Simulation summary

rhombohedral KYS2 in R-3m, #166, under biaxial strain of +3% in the (0001) plane by GW (G0W0 from PBE) => calculated smallest direct gap 4.593 eV
rhombohedral BaTiO3 by PBE => calculated smallest direct gap 3.087 eV [observed: BaTiO3 (tetragonal, P4mm): smallest direct gap = 3.13 eV (single crystal, 298 K, from k^2 extrapolation, optical absorption edge)]
rhombohedral Os4GeSi3 in R3, #146 by PBEsol => calculated smallest direct gap 0.519 eV
zinc-blende AlSb, at a pressure of 3 GPa by PBE0@PBE => calculated smallest direct gap 3.260 eV [observed: AlSb (zincblende, F-43m) at ambient pressure: smallest direct gap = 2.3 eV (0 K, at zone centre)]
hexagonal Al2TeSe in P-6m2, #187 by HSE06 => calculated smallest direct gap 2.035 eV
PbFCl-type BiOBr by r2SCAN+D4 => calculated smallest direct gap 2.782 eV [observed: smallest direct gap = 3.0 eV (293 K, optical absorption)]
tetragonal NaInS2 in I-42d, #122 by PBEsol => calculated smallest direct gap 1.961 eV
4H-SnS2 by PBEsol+D3(BJ)+SOC => calculated smallest direct gap 1.470 eV [observed: SnS2 (P-3m1): smallest direct gap = 2.88 eV (optical measurement)]
trigonal Ga3AlAs4 in P3m1, #156 by r²SCAN => calculated smallest direct gap 1.104 eV [observed: Ga0.75Al0.25As (alloy, F-43m): band gap = 1.81 eV (film, 300 K, direct, reflectivity)]
wurtzite GaN by HSE06 => calculated smallest direct gap 2.979 eV [observed: band gap = 3.3 eV (wurtzite)]
orthorhombic Pb4SSeTe2 in Pmm2, #25, under biaxial strain of -1.6% in the (001) plane by r²SCAN => calculated smallest direct gap 0.613 eV
trigonal TiSiC2 in P3m1, #156, under biaxial strain of +2% in the (0001) plane by HSE06+D3(BJ) => calculated smallest direct gap 2.110 eV
rhombohedral InP in R-3m, #166 by PBE0 => calculated smallest direct gap 2.019 eV [observed: InP (F-43m): band gap = 1.35 eV (300 K)]
CuAu-ordered GaAlAs2 in P-4m2, -1% uniaxial strain along [001] by HSE06@PBE => calculated smallest direct gap 1.920 eV
hexagonal K3Bi in P63/mmc, #194 by PW91 (remark: doubtful: the gap is so narrow that the bands may be crossed or inverted) => calculated smallest direct gap 0.107 eV
vacancy-ordered double perovskite K2SnBr6 in Fm-3m, #225, under biaxial strain of -1.5% in the (110) plane by HSE06 => calculated smallest direct gap 2.214 eV
monoclinic GeSi3 in P2/m, #10 by mBJ => calculated smallest direct gap 1.282 eV
monoclinic Na2CO3 by r²SCAN => calculated smallest direct gap 4.883 eV
monoclinic SnPtS4 in P2/m, #10 by r²SCAN => calculated smallest direct gap 1.274 eV
trigonal InGaN2 in P3m1, #156 by HSE06+D3(BJ) => calculated smallest direct gap 1.310 eV [observed: In0.5Ga0.5N (alloy, wurtzite, P63mc): band gap = 1.75 eV (film, 295 K, optical absorption)]
trigonal Mo2S3Te in P3m1, #156 by HSE06@PBE => calculated smallest direct gap 1.496 eV
ilmenite-type ZnSiO3 by vdW-DF2 => calculated smallest direct gap 3.533 eV
monoclinic HfZrO4 in Pc, #7, under biaxial strain of +1% in the (100) plane by rev-vdW-DF2 => calculated smallest direct gap 4.273 eV
trigonal Cu4InGa3O8 in P-3m1, #164, under biaxial strain of -1% in the (10-10) plane by PBEsol => calculated smallest direct gap 1.203 eV
rhombohedral In3GaP4 in R3m, #160, under biaxial strain of -2.4% in the (0001) plane by LDA => calculated smallest direct gap 0.450 eV [observed: In0.75Ga0.25P (P63mc): band gap = 1.6 eV (nanostructure, 10 K, photoluminescence assigned to band-to-band emission)]
tetragonal Li4AsH in I41/a, #88, uniaxially strained by -1.5% along [001] by HSE06@PBE => calculated smallest direct gap 2.070 eV
trigonal YScAl2O6 in P-3m1, #164, under biaxial strain of +2.4% in the (10-10) plane by HSE06 => calculated smallest direct gap 5.781 eV
monoclinic Sr2PbSnO6 in C2/m, #12, biaxially strained by +4.5% in the (001) plane, cell otherwise fixed by HSE06@PBE => calculated smallest direct gap 1.414 eV
rock-salt RbCl in Fm-3m, #225, under biaxial strain of -3% in the (001) plane by HSE06 => calculated smallest direct gap 6.414 eV [observed: unstrained RbCl (Fm-3m): band gap = 8.3 eV]
hexagonal Al3Ta3N8 in P-6, #174 by PBE => calculated smallest direct gap 1.770 eV
hexagonal Cs3NbAl2C3 in P-62m, #189 by r²SCAN (remark: doubtful: the gap is so narrow that the bands may be crossed or inverted) => calculated smallest direct gap 0.278 eV
Ta2O5 in I4/mmm by PBEsol => calculated smallest direct gap 1.664 eV [observed: Ta2O5 (Amm2): band gap = 4.0 eV (powder, diffuse reflectance)]